| compound | space group | system | method | remark | result | lab value |
|---|---|---|---|---|---|---|
| TiVO4 | Pmc21 | +1.5% biaxial strain in the (001) plane | DFT-PBEsol | - | magnetic moment 0.16 μB per atom | - |
| CrPt5 | #123 | - | vdW-DF2 | - | formation energy per atom -0.09 eV atom⁻¹ | - |
| MnFe4Pt3Ni4 | #47 | - | DFT-r2SCAN | - | bulk modulus K 195 GPa | - |
| Sc5Sn4 | #12 | - | DFT-HSE06 | - | formation energy per atom -0.65 eV atom⁻¹ | - |
| KVCl6 | #216 | uniaxially strained by +2% along [111], zero transverse strain | DFT-PBEsol | doubtful | hole eff. mass (directional harmonic avg.) 1.569 mₑ | - |
| BaCa3O4 | #65 | at 3 GPa | DFT-r2SCAN | - | volume 15.3 Å^3/atom | - |
| Ti12Cu3Ni | I4/mmm | - | DFT-HSE06 | - | formation energy per atom -0.06 eV atom⁻¹ | - |
| BaNb3O8 | #11 | - | DFT-PBEsol | - | mean density of states in a window of roughly ±0.4 eV centred on EF 0.242 states/eV per atom | - |
| Nb3Co2NiSi3 | #156 | - | DFT-r2SCAN | - | mean density of states in a window of roughly ±0.2 eV centred on EF 0.356 states/eV per atom | - |
| Sc2ZrPd | #123 | (001) plane strained biaxially by -1% | optB86b-vdW | - | average Fermi velocity 2.876 10⁵ m/s | - |
| Mn2GeBr6 | #12 | - | DFT-r2SCAN | doubtful | conduction-band effective mass 1.52 mₑ | - |
| NiAs-type NbS | - | - | AM05 | - | bulk modulus K 205 GPa | - |
| L21 TaCo2Al | - | (110) plane strained biaxially by +2% | DFT-r2SCAN | - | theoretical energy gap 0.00 eV | - |
| C3O2 | #64 | - | HSE06+D3(BJ) | - | theoretical energy gap 4.53 eV | - |
| Cu2BiInSe4 | #121 | - | MACE-MPA-0 (machine-learned potential) | - | lowest optical phonon frequency at Γ (imaginary shown as negative) 26.11 1/cm | - |
| InGaSTe | #160 | - | rev-vdW-DF2 | - | theoretical smallest direct gap 0.469 eV | - |
| EuIr2Sb2 | #139 | with the lattice vectors of EuNi2Sb2 | DFT-PBEsol | - | mean density of states in a window of roughly ±0.2 eV centred on EF 1.265 states/eV per atom; spin polarization ratio near the Fermi energy 34.07 %; maximum atom-resolved spin moment 6.514 μB | - |
| Pt7In3 | #12 | uniaxially strained by +1.6% along [010], zero transverse strain | DFT-PBEsol | - | theoretical energy gap 0.00 eV | - |
| Mn4Co3Pt | P4/mmm | - | DFT-HSE06 | - | magnetic moment 2.46 μB per atom | - |
| CdHg2S2Se | #160 | (0001) plane strained biaxially by -0.75% | HSE12s | - | theoretical smallest direct gap 0.731 eV | - |
| Y3RuZn3Ge2 | #189 | - | DFT-HSE06 | - | theoretical energy gap 0.00 eV | - |
| hcp Co | - | uniaxial strain ε = -2.4% along [1-100] | MACE-MPA-0 (machine-learned potential) | - | volume 10.8 Å^3/atom | unstrained Co (P63/mmc): volume = 11.08 Å³/atom (diffraction) |
| Re2MoTe6 | C2/m | at 2 GPa | rev-vdW-DF2 | - | mean density of states in a window of roughly ±0.2 eV centred on EF 0.520 states/eV per atom | - |
| Ru2P2SeS | #2 | P-1 atomic arrangement with 64% mixed pairs | DFT-HSE06 | - | volumetric mass density 6.777 g/cm³; mean NN distance 2.295 Å; lattice constant a 5.779 Å; lattice constant b 5.862 Å; lattice parameter c 11.66 Å | - |